Calculated properties

Within r²SCAN, In5AlP3Sb3 [Amm2] (+2.4% uniaxial strain along [010]) is found to have a length of lattice vector a of 17.92 Å, a cell length b of 5.775 Å, a unit-cell edge length c of 5.703 Å, a D_calc of 5.963 g/cm³, a mean nearest-neighbour (NN) spacing of 2.710 Å and a shortest bond length from P to its first coordination sphere of 2.566 Å.
Within HSE, Zr4Pd4In2BiSb [I-4, no. 82] is found to have a length of lattice vector a of 6.359 Å, a unit-cell edge length c of 12.78 Å, a D_calc of 8.681 g/cm³, a mean nearest-neighbour (NN) spacing of 2.732 Å, a shortest bond length from Bi to its first coordination sphere of 2.777 Å and a maximum first-shell bond length around bismuth of 2.777 Å.
Within rVV10, IAtCl2 [P-1, no. 2] (at p = 1.5 GPa) is found to have an average volume per atom of 32.1 Å³ per atom.
Ni2Co3RuSi4 [Pmm2, no. 25] was studied in SevenNet-0 (machine-learned potential), where its total energy with respect to the P2/m-ordered phase equals 7.966 meV atom⁻¹.
Within PET-MAD-S 1.6 (machine-learned potential), Pb5SSe4 [C2/m, no. 12] (remark: without LO-TO splitting) is found to have a top zone-centre optical mode of 177 cm-1.
GaNBr [C2/m] was studied in HSE (remark: doubtful: it includes the strain energy of another functional's geometry), where its ΔHf equals -0.38 eV atom⁻¹.
Within HSE, paraelectric BaAl2O4 ([0001] axis strained uniaxially by +2.4%) is found to have a mean transverse strain ε_trans of -0.542 %.
Within r²SCAN, HfZr3S6Se2 [R-3m, no. 166] is found to have a ΘD (elastic) of 289.7 K.
pyrite-type PbO2 [Pa-3] (+3% uniaxial strain along [111], other dimensions held) was studied in SevenNet-0 (machine-learned potential), where its E_strain equals 6.749 meV atom⁻¹ and its axial stress under uniaxial loading (tensile positive) equals 5.139 GPa.
Ca2AuGe2 [C2/m] was studied in r²SCAN, where its mean distance d_avg of the 4 nearest atoms from the Au site equals 2.728 Å.
Ti3PO2 [P-3m1] was studied in r²SCAN, where its density of electronic states g(E) within roughly 0.2 eV on either side of the Fermi level equals 0.709 states/eV per atom.
Within r²SCAN, W4CoRhAl6 [P-3m1, no. 164] is found to have a ΔHf of -0.32 eV atom⁻¹.
Zr2WAl [P4/mmm, no. 123] was studied in SCAN, where its calculated Eg equals 0.00 eV.
SrCuO2 [Cmcm, no. 63] was studied in HSE (remark: doubtful), where its calculated Eg equals 0.40 eV. Experiment gives SrCuO2 (Cmcm) a band gap of 1.42 eV (single crystal, 300 K, polarized absorption).
Within M11, LiTaSe3 [R3c, no. 161] is found to have a calculated Eg of 5.03 eV.
MnAu2Ag6 [P-1, no. 2] ([100] axis strained uniaxially by +1%) was studied in GGA-PBEsol, where its maximum first-shell bond length around gold equals 2.930 Å and its mean transverse strain ε_trans equals -0.404 %.